Task: estimate the r2SCAN+rVV10 with the RPA's correction result for a neutral S monovacancy in Al2GeS in No. 122.
Answer: RPA-corrected sulfur vacancy formation energy 4.41 eV

Task: estimate the r2SCAN+rVV10 result for CV2Zr in No. 65 (remark: the magnetic order is undecided).
Answer: total magnetic moment per atom 0.00 μ_B/atom

Task: estimate the DFT-r2SCAN result for AlO4Ta in No. 109.
Answer: cell volume per atom 10.3 Å3/atom
When AlO4Ta (C2/m) is measured, the volume is 11.73 Å³/atom (diffraction).

Task: estimate the DD-r2SCANH with spin-orbit coupling result for AlCdCuTe3 in No. 122.
Answer: DD-r²SCANH Eg(min. direct) − Eg(fundamental) 0.00 eV